Calculated properties

r2SCAN+D3(BJ) gives ordered In0.5Ga0.5Br3 in C2 a heat of formation of -1.15 eV atom⁻¹.
HSE06 gives Sc2Ru3Sn in C2/m a volume per atom of 16.1 Å^3/atom.
HSE06 predicts that ordered Ba0.5Ca0.5Te in P4/mmm has a heat of formation of -1.86 eV atom⁻¹.
SCAN gives the Zr-Ga-Al compound ZrGaAl2 in I4/mmm (external pressure of 20 GPa) a volume per atom of 15.1 Å^3/atom.
OFR2 predicts that Zr2GaSb3 (zirconium gallium antimonide) in P-4m2 has a heat of formation of -0.65 eV atom⁻¹.
PBEsol gives lanthanum lutetium oxide (LaLuO3) in P3m1 (external pressure of 6 GPa) a wavenumber of the lowest-lying optical phonon at the Brillouin zone centre (negative if imaginary) of 107.0 1/cm, a lattice thermal conductivity at 300 K, averaged over x, y and z of 7.199 W/m-K, a lattice thermal conductivity κ⊥ (normal to c) at 300 K of 6.867 W/m-K, a c-axis lattice thermal conductivity at 300 K of 7.864 W/m-K and an average lattice thermal conductivity of the isotopically pure crystal at 300 K of 7.200 W/m-K.
r2SCAN predicts that ZnSiGeO5 in C2/c has a volume per atom of 10.4 Å^3/atom.
HSE06 predicts that D0a NbNi3 (ε_[010] = +2%, uniaxial) has a wavenumber of the lowest-lying optical phonon at the Brillouin zone centre (negative if imaginary) of 138.2 1/cm.
MACE-MPA-0 (machine-learned potential) predicts that KGaSiS4 in I-4 has a heat of formation of -0.87 eV atom⁻¹.
PET-OMat-S (machine-learned potential) gives HfCoNiSi3 (hafnium cobalt nickel silicide) in R3m (external pressure of 8 GPa) (remark: without LO-TO splitting) a highest phonon wavenumber at q = 0 (without LO–TO splitting) of 368 1/cm.
PBEsol gives ordered Mg0.25Cd0.25Zn0.5Te in P-42m a single-crystal elastic constant C13 of 36.68 GPa, a single-crystal elastic constant C33 of 61.41 GPa, a single-crystal elastic constant C44 of 22.51 GPa, a Poisson's ratio (Hill) of 0.327, a longitudinal wave velocity of the polycrystalline aggregate of 3.560 km/s and an aggregate shear-wave velocity VS of 1.803 km/s.
PET-MAD-S 1.6 (machine-learned potential) predicts that ordered In0.5Al0.5Si in P4/mmm (remark: without LO-TO splitting) has a highest phonon wavenumber at q = 0 (without LO–TO splitting) of 355 1/cm.
In the lab, unstrained RuAl2 (Fddd) shows a band gap of 0.3 eV (polycrystal, 95% dense, Arrhenius fit of resistivity above 500 K). HSE06 gives the Ru-Al compound RuAl2 in Fddd (-1% biaxial strain parallel to (100)) a calculated VBM–CBM gap of 0.67 eV.
r2SCAN predicts that the La-Pd-Ag compound LaPdAg2 in R3m has a heat of formation of -0.39 eV atom⁻¹.
RPA@r2SCAN gives Ba2Te2SeS3 in Fmm2 (remark: doubtful: the cell and its end members may not have kept one structure) an E_mix (ref. BaTeSe2 and BaTeS2, both P4mm) of 8.048 meV per atom.
r2SCAN gives W2AlC (tungsten aluminum carbide) in P63/mmc (-1.5% biaxial strain parallel to (10-10)) a lattice parameter c of 13.47 Å, a mass density of 13.04 g/cm3, an average nearest-neighbor distance of 2.268 Å, a shortest Al–neighbor distance in the first coordination shell of 2.740 Å, a distance from Al to its farthest first-shell neighbor of 3.002 Å and a lattice strain perpendicular to the (10-10) planes of 1.377 %.
PBEsol predicts that calcium thioaluminate (CaAl2S4) in I422 has an effective mass of electrons of 0.48 m0.
r2SCAN predicts that Sn2Hg2ZnS5 (tin mercury zinc sulfide) in I-4m2 has a wavenumber of the lowest-lying optical phonon at the Brillouin zone centre (negative if imaginary) of -86.11 1/cm.
PBEsol gives the Mg-La-Ag-Au compound Mg6La4AgAu in Fmm2 a volume per atom of 25.7 Å^3/atom.
r2SCAN gives V3Te (vanadium telluride) in Pm-3m a mass density of 7.781 g/cm3, an average nearest-neighbor distance of 2.766 Å, a cell length a of 3.912 Å and an average distance from the V site to its 12 nearest neighbors of 2.766 Å.
GFN1-xTB (tight binding) predicts that the Ag-Al compound Ag6Al in C2/m (remark: doubtful: it relaxed to a cell whose proportions differ from the given one's by over 8%) has a bulk modulus B0 of 95 GPa.
PBEsol predicts that BeMg4SSe4 in R3m (remark: without LO-TO splitting) has a highest phonon wavenumber at q = 0 (without LO–TO splitting) of 524 1/cm.
MACE-MPA-0 (machine-learned potential) gives Sc6Ni2RuIr3 in C2/m a heat of formation of -0.80 eV atom⁻¹.
PET-MAD-S 1.6 (machine-learned potential) gives Ba2PdGe (barium palladium germanide) in Amm2 a heat of formation of -0.70 eV atom⁻¹.